Simulation summary

## trigonal InGa3Te4 in P3m1, no. 156
SevenNet-l3i5+D3(BJ) (machine-learned potential) results
Hill shear modulus: 11.45 GPa
E_VRH: 30.29 GPa
C11: 58.52 GPa
C12: 28.52 GPa
C13: 15.37 GPa
C33: 34.50 GPa

## hexagonal La2Ni8GaCu in P-6m2, no. 187
MACE-MPA-0 (machine-learned potential) results
Hill shear modulus: 54.10 GPa
E_VRH: 141.9 GPa
C11: 188.2 GPa
C12: 95.59 GPa
C13: 83.03 GPa
C33: 232.9 GPa

## cubic CoTi in Pm-3m, no. 221, on the lattice of CoFe
EAM (force field) results
Hill shear modulus: 88.15 GPa
E_VRH: 243.9 GPa
C11: 382.5 GPa
C12: 332.0 GPa
C44: 189.4 GPa
Poisson's ratio (Voigt–Reuss–Hill average): 0.384
experiment: unstrained CoTi (Pm-3m): shear modulus 54 GPa, Young's modulus 143 GPa, C11 203 GPa (rectangular parallelepiped resonance), C12 129 GPa (rectangular parallelepiped resonance), C44 68 GPa (rectangular parallelepiped resonance)

## monoclinic TiCo2PtSi4 in Pm, no. 6
PET-OMat-S (machine-learned potential) results
Hill shear modulus: 57.04 GPa
E_VRH: 152.6 GPa

## trigonal CuZnO2 in P3m1, no. 156
SevenNet-0 (machine-learned potential) results
Hill shear modulus: 24.15 GPa
E_VRH: 68.06 GPa
C11: 165.4 GPa
C12: 122.0 GPa
C13: 97.38 GPa
C33: 164.7 GPa

## orthorhombic Fe4Ni in Fmmm, no. 69
MACE-MPA-0 (machine-learned potential) results
Hill shear modulus: 73.69 GPa
E_VRH: 196.2 GPa

## L12 LaSn3 in Pm-3m
PET-MAD-S 1.6 (machine-learned potential) results
Hill shear modulus: 20.60 GPa
E_VRH: 54.06 GPa
C11: 68.63 GPa
C12: 37.48 GPa
C44: 24.85 GPa
Poisson's ratio (Voigt–Reuss–Hill average): 0.312
experiment: Young's modulus 64 GPa (nanoindentation), C11 70.5 GPa (295 K, inelastic neutron scattering), C12 42 GPa (295 K, inelastic neutron scattering), C44 33.5 GPa (295 K, inelastic neutron scattering)

## orthorhombic ZrTaSi2 in Pmc2_1, no. 26
PET-OMAD-S (machine-learned potential) results
Hill shear modulus: 98.45 GPa
E_VRH: 245.8 GPa